Simulation summary

Calculations on a neutral hafnium antisite on the bismuth site in CuBiHfS4 (space group Imma) (28 atoms/cell) with WC yield a theoretical largest gap near E_F of 0.510 eV and a theoretical electronic gap between occupied and empty levels of 0.000 eV.
With GW (G0W0@HSE06), we obtain for AlN (aluminum nitride) (space group Fm-3m) a theoretical largest gap near E_F of 6.667 eV and a theoretical electronic gap between occupied and empty levels of 6.667 eV. As measured, AlN (wurtzite, P63mc) has a band gap of 6.2 eV (298 K).
With GGA-PBEsol, we obtain for Ga3PAs2 (space group C222) a theoretical largest gap near E_F of 0.842 eV and a theoretical electronic gap between occupied and empty levels of 0.842 eV.
Calculations on LiTaCoAl (space group F-43m) with HSE06 hybrid DFT yield a theoretical largest gap near E_F of 1.431 eV and a theoretical electronic gap between occupied and empty levels of 1.431 eV.
With HSE06 hybrid DFT, we obtain for a neutral vacant indium site (site 1 of 2) in ordered Sc0.125In0.375Al0.5N (space group C2) (32 atoms/cell) (remark: doubtful: the cell, or its vacuum, may be too small for this result) a theoretical largest gap near E_F of 1.749 eV, a theoretical electronic gap between occupied and empty levels of 1.749 eV, a total spin moment per cell of 1 μ_B and a largest local magnetic moment (spin contribution) of 0.666 μ_B.
Calculations on a phosphorus atom occupying a nitrogen lattice site (site 1 of 4) in Al2B5N7 (space group C2) (x_P = 14.3%) with HSE06 hybrid DFT yield a theoretical largest gap near E_F of 3.738 eV and a theoretical electronic gap between occupied and empty levels of 3.738 eV.
With HSE06 hybrid DFT, we obtain for a palladium atom occupying a copper lattice site in stannite-type copper zinc germanium selenide (1 of 8 replaced) a theoretical largest gap near E_F of 0.352 eV and a theoretical electronic gap between occupied and empty levels of 0.000 eV. Experiment gives undoped Cu2ZnGeSe4 (tetragonal) a band gap of 1.63 eV.
With r²SCAN0, we obtain for a neutral scandium antisite on the indium site in Sc3InAl2N6 (space group Pmmm) (48 atoms/cell) a theoretical largest gap near E_F of 2.846 eV and a theoretical electronic gap between occupied and empty levels of 2.846 eV.
With HSE06 hybrid DFT, we obtain for an antimony atom occupying a selenium lattice site in Rb2CdSe2O6 (space group R-3m) (1 of 6 replaced) a theoretical largest gap near E_F of 2.824 eV, a theoretical electronic gap between occupied and empty levels of 1.976 eV, a total spin moment per cell of 1 μ_B and a largest local magnetic moment (spin contribution) of 0.177 μ_B. In the lab, undoped Rb2CdSe2O6 (R-3m) shows a band gap of 4.75 eV (powder, UV-vis diffuse reflectance).
Calculations on Cs6Li9SBr14 (space group Cm) with MS0 yield a theoretical largest gap near E_F of 3.039 eV and a theoretical electronic gap between occupied and empty levels of 1.773 eV.
Calculations on a neutral copper interstitial defect in BaNb2O6 (barium metaniobate) (space group C2/m) (27 atoms/cell) with HSE06 hybrid DFT yield a theoretical largest gap near E_F of 2.445 eV, a theoretical electronic gap between occupied and empty levels of 0.664 eV, a total spin moment per cell of 1 μ_B and a largest local magnetic moment (spin contribution) of 0.572 μ_B. When undoped BaNb2O6 (C2221) is measured, the band gap is 3.77 eV (powder, diffuse reflectance).
Calculations on a neutral O vacancy (site 3 of 12) in MoO3 (space group P1) (32-atom cell) with DFT-LDA yield a theoretical largest gap near E_F of 1.505 eV and a theoretical electronic gap between occupied and empty levels of 0.182 eV. Experimentally, undoped MoO3 (orthorhombic layered, Pnma) has a band gap of 3.0 eV.
Calculations on Cs3GaF6 (space group R-3) with PBE0 yield a theoretical largest gap near E_F of 8.873 eV and a theoretical electronic gap between occupied and empty levels of 8.873 eV.
Calculations on Sn substituting for Li in Li2O (space group Fm-3m) (1 in 16) with HSE06 hybrid DFT yield a theoretical largest gap near E_F of 1.208 eV, a theoretical electronic gap between occupied and empty levels of 1.006 eV, a total spin moment per cell of 1 μ_B and a largest local magnetic moment (spin contribution) of 0.145 μ_B. In experiments on undoped Li2O (Fm-3m), the band gap is 8.0 eV.
With HSE06 hybrid DFT, we obtain for a bismuth atom occupying a tin lattice site in Pb3SnO6 (space group R-3) (1 of 4 replaced) a theoretical largest gap near E_F of 0.987 eV and a theoretical electronic gap between occupied and empty levels of 0.000 eV.
Calculations on a neutral vacant aluminum site (site 2 of 2) in ordered Ga0.4Al0.6As (space group C2) (40 atoms/cell) with HSE06 hybrid DFT yield a theoretical largest gap near E_F of 1.212 eV, a theoretical electronic gap between occupied and empty levels of 0.442 eV, a total spin moment per cell of 3 μ_B and a largest local magnetic moment (spin contribution) of 0.329 μ_B.
Calculations on a barium atom occupying a strontium lattice site in SrMgH4 (space group Cmc2_1) (1 of 8 replaced) with GGA-PBEsol yield a theoretical largest gap near E_F of 2.329 eV and a theoretical electronic gap between occupied and empty levels of 2.329 eV.
With HSE06 hybrid DFT, we obtain for Al substituting for Cd in CsAgCdTe2 (space group I-4m2) (1 in 5) a theoretical largest gap near E_F of 1.674 eV and a theoretical electronic gap between occupied and empty levels of 0.000 eV.
Calculations on a neutral vacant lanthanum site (site 1 of 2) in NaLa2TaO6 (space group R3) (30 atoms/cell) with HSE06 hybrid DFT (remark: doubtful: the cell, or its vacuum, may be too small for this result) yield a theoretical largest gap near E_F of 2.869 eV, a theoretical electronic gap between occupied and empty levels of 2.398 eV and a largest local magnetic moment (spin contribution) of 0.981 μ_B.
With DD-RSH-CAM, we obtain for Na2Nb2Se3S (space group P3m1) a theoretical largest gap near E_F of 0.966 eV and a theoretical electronic gap between occupied and empty levels of 0.966 eV.
Calculations on a neutral F vacancy (site 3 of 3) in W2OF8 (space group C2/m) (33-atom cell) with HSE06 hybrid DFT yield a theoretical largest gap near E_F of 5.078 eV and a theoretical electronic gap between occupied and empty levels of 0.000 eV.
With HSE06 hybrid DFT, we obtain for a neutral indium antisite on the iridium site in Mg2IrInO6 (space group R3) (40 atoms/cell) (remark: not the ground state) a theoretical largest gap near E_F of 1.801 eV, a theoretical electronic gap between occupied and empty levels of 0.413 eV, a total spin moment per cell of 8 μ_B and a largest local magnetic moment (spin contribution) of 1.249 μ_B.
With r2SCAN meta-GGA, we obtain for Mn2FeC6N6 (space group P-31m) a theoretical largest gap near E_F of 2.958 eV and a theoretical electronic gap between occupied and empty levels of 2.958 eV.
Calculations on Cu substituting for Co in NaH3Co2Mo2O10 (space group C2/m) (1 in 4) with r2SCAN meta-GGA yield a theoretical largest gap near E_F of 0.747 eV and a theoretical electronic gap between occupied and empty levels of 0.747 eV.
With HSE03, we obtain for Ni3Se4O10Cl2 (space group C2/m) (remark: not the ground state) a theoretical largest gap near E_F of 4.202 eV, a theoretical electronic gap between occupied and empty levels of 4.202 eV and a largest local magnetic moment (spin contribution) of 1.745 μ_B.
With DD-RSH-CAM, we obtain for Sr3Lu4O9 (space group R3) a theoretical largest gap near E_F of 6.563 eV and a theoretical electronic gap between occupied and empty levels of 6.563 eV.
Calculations on a scandium atom occupying a silver lattice site in chalcopyrite silver aluminum telluride (1 of 10 replaced) with RS-DDH (remark: doubtful: a hybrid seldom loses a moment, so this one has probably kept a false state from its start) yield a theoretical largest gap near E_F of 1.150 eV, a total spin moment per cell of 0.000 μ_B and a largest local magnetic moment (spin contribution) of 0.673 μ_B. Experiment gives undoped AgAlTe2 (chalcopyrite, I-42d) a band gap of 2.27 eV (300 K).
With DD-r²SCANH, we obtain for RbKCa2Sb2 (space group P4mm) a theoretical largest gap near E_F of 2.637 eV and a theoretical electronic gap between occupied and empty levels of 2.637 eV.
With r²SCANh, we obtain for a neutral vacant lanthanum site in hexagonal LaH3O3 (28 atoms/cell) a theoretical largest gap near E_F of 4.823 eV, a theoretical electronic gap between occupied and empty levels of 0.000 eV, a total spin moment per cell of 3 μ_B and a largest local magnetic moment (spin contribution) of 0.386 μ_B.
With HSE06 hybrid DFT, we obtain for 1T-PtS2 (space group P-3m1) a theoretical largest gap near E_F of 1.360 eV and a theoretical electronic gap between occupied and empty levels of 1.360 eV. In experiments on it, the band gap is 0.95 eV.
With DD-r²SCANH, we obtain for a mercury atom occupying an indium lattice site (site 2 of 2) in TlInBr3 (space group R3) (1 of 6 replaced) a theoretical largest gap near E_F of 0.484 eV and a theoretical electronic gap between occupied and empty levels of 0.000 eV.
With HSE12s, we obtain for Ca8AuBi5 (space group I-4) a theoretical largest gap near E_F of 0.946 eV and a theoretical electronic gap between occupied and empty levels of 0.946 eV.